Calculated properties

Task: estimate the r2SCAN+rVV10 result for Si5O(AsO4)6 (R-3).
Answer: cell volume per atom 13.0 Å3/atom

Experimentally, Sr2Nb2O7 (Cmc21) has a volume of 13.58 Å³/atom (diffraction).
Task: estimate the r2SCAN+rVV10 result for Sr2Nb2O7 (P4_12_12).
Answer: cell volume per atom 13.7 Å3/atom

Q: What does r2SCANh give for Ti15Sn4MoO40 (P1)?
A: The cell volume per atom is 10.8 Å3/atom.

Q: What does r2SCAN give for NaBa3NbO6 (R-3c)?
A: The cell volume per atom is 16.6 Å3/atom.

Q: What does r2SCAN give for YCoSi2 (P6_3/mmc)?
A: The cell volume per atom is 15.9 Å3/atom.

Task: estimate the r2SCANh result for Sr3MgBe5As6 (P31m).
Answer: cell volume per atom 20.1 Å3/atom

Q: What does r2SCAN+rVV10 give for ScTiSb (P6_3/mmc)?
A: The cell volume per atom is 20.3 Å3/atom.

Task: estimate the HSEsol result for Al31Bi2Sb15As16 (P1).
Answer: cell volume per atom 25.7 Å3/atom

As measured, In2Ge2O7 (C2/m) has a volume of 12.54 Å³/atom (diffraction).
Task: estimate the r2SCAN result for monoclinic In2Ge2O7.
Answer: cell volume per atom 13.0 Å3/atom

Q: What does r2SCAN+rVV10 give for ordered Ge0.25Si0.75C (P3m1)?
A: The cell volume per atom is 10.7 Å3/atom.

Task: estimate the HSEsol result for half-Heusler ScPtSb.
Answer: cell volume per atom 20.7 Å3/atom

Task: estimate the r2SCAN+U result for KMn2(PO4)3 (P213).
Answer: cell volume per atom 12.2 Å3/atom